Calculated properties

CuO6V2 (P-1, #2) by r²SCAN (remark: the magnetic order is undecided) -> largest atom-resolved magnetic moment 0.65 μ_B, μ_0M 0.11 T, min(E_non-FM) − E_FM 0.0 meV per magnetic atom; vs expt.: ordered moment = 0.7 μB (triclinic, for Cu, 0 K, powder neutron diffraction with NMR extrapolation)
AlLiNi3O5 (C2/m, #12) by HSE -> largest atom-resolved magnetic moment 1.70 μ_B, μ_0M 0.00 T, min(E_non-FM) − E_FM -63 meV per magnetic atom